First-principles data

Q: What does r2SCAN give for a neutral Si vacancy in TiGeSi2O8 [Immm] (36-atom cell)?
A: The mean outward shift of the defect site's first shell of neighbours is 0.165 Å and the largest shift of a host atom is 0.378 Å.

Q: What does optB88-vdW give for the (001) surface of rock-salt HfN [Fm-3m] (6.8 Å film)?
A: The work function is 2.23 eV.
When HfN (Fm-3m) is measured, the work function is 3.7 eV.

Q: What does HSE06@PBE give for ordered Ga0.5Al0.5P0.75As0.25 [Cm, No. 8]?
A: The computed smallest direct gap is 1.987 eV.

Q: What does PBE give for the PbCdCa (10-10) surface [P-62m, No. 189] (6.7 Å thick) (remark: doubtful: it includes the strain energy of another functional's geometry)?
A: The surface energy is 0.80 J/m2.

Task: estimate the PBEsol result for the Bi2Ca (001) surface [Cmcm, No. 63] (11.3 Å thick).
Answer: surface energy 0.64 J/m2

Q: What does WC give for a neutral vacant Bi site (Va_Bi) in Laves phase Bi2Cs (24 atoms/cell) (remark: doubtful)?
A: The density of states within about 0.4 eV of the Fermi level is 0.381 states/eV per atom.

Task: estimate the PBEsol result for the ordered Zr0.5Ti0.5GeSi (110) surface [F222, No. 22] (8.8 Å thick).
Answer: work function 4.12 eV

Q: What does PBE give for Mn3Fe2RuAs3 [Amm2]?
A: The density is 8.110 g/cm³, the mean distance to the nearest neighbour is 2.441 Å, the lattice constant a is 3.462 Å, the lattice constant b is 11.01 Å, the lattice constant c is 6.469 Å and the mean distance from Fe to its 4 nearest neighbours is 2.393 Å.

Q: What does rigid-ion Morse (force field) give for SnSi2O6 [C2, No. 5] (remark: doubtful: it relaxed to a cell whose proportions differ from the given one's by over 8%)?
A: The volume is 14.8 Å³/atom.

Task: estimate the PBEsol result for the ordered CsBr0.5I0.5 (110) surface [P4/mmm, No. 123] (6.2 Å thick).
Answer: ionization energy 5.20 eV

Q: What does SCAN give for Si3CGe2 [P3m1, No. 156]?
A: The density of states within about 0.4 eV of the Fermi level is 0.111 states/eV per atom.

Q: What does PBEsol give for the perovskite ZrBaS3 (100) surface (3.5 Å thick)?
A: The surface energy is 0.91 J/m2.

Task: estimate the HSE06 result for a neutral O vacancy (12-fold site) in LaYO3 [P3m1] (30-atom cell).
Answer: computed widest gap near the Fermi level 3.434 eV and computed gap between filled and empty levels 1.722 eV

Q: What does revPBE give for the (010) surface of In3AlP4 [Cm] (6.2 Å film)?
A: The computed smallest direct gap is 0.842 eV.
In experiments on In3AlP4 (alloy, P63mc), the band gap is 2.05 eV (nanostructure, 300 K, cathodoluminescence).

Task: estimate the r²SCAN+rVV10 result for a neutral Ni-on-Pd antisite defect (Ni_Pd) (site 3 of 3) in Ni3Pd3Rb4S8 [C2, No. 5] (36 atoms/cell).
Answer: computed widest gap near the Fermi level 1.124 eV and computed gap between filled and empty levels 1.124 eV

Q: What does r2SCAN give for O substituting for N (next to 3 Hf and 3 Ti) in HfTiVN3 [P3m1] (8.33% O)?
A: The lattice constant a is 3.077 Å, the lattice constant c is 7.324 Å, the mean distance from the doped site to its 6 nearest neighbours is 2.281 Å and the change in volume per atom is 0.516 %.